First-principles data

NiSi2 (Fm-3m), -2.25% uniaxial strain along [110] by DFT-PBEsol => volume 13.0 Å³ per atom; vs observed: unstrained NiSi2 (Fm-3m): volume = 13.17 Å³/atom (diffraction)
cubic Laves phase LaMg2 by PET-OMAD-S (machine-learned potential) => volume 27.3 Å³ per atom; vs observed: volume = 28.27 Å³/atom (diffraction)
CuTa (P4/mmm, no. 123) by PET-OMat-S (machine-learned potential) => volume 15.1 Å³ per atom
In2NP (R3m) by MACE-MPA-0 (machine-learned potential) => volume 20.6 Å³ per atom
chalcopyrite ZnGeAs2, (110)-plane biaxial strain: -1.5% by PET-MAD-S 1.6 (machine-learned potential) => volume 22.1 Å³ per atom; vs observed: unstrained ZnGeAs2 (I-42d): volume = 22.40 Å³/atom (diffraction)
Pb5Se3Te2 (C2/m, no. 12), (001)-plane biaxial strain: +1% by PET-MAD-S 1.6 (machine-learned potential) => volume 32.1 Å³ per atom
Hg5STe4 (R3m, no. 160) by DFT (LDA) => volume 31.8 Å³ per atom
GaAl2H9 (P-3m1) by DFT-PBE => volume 10.3 Å³ per atom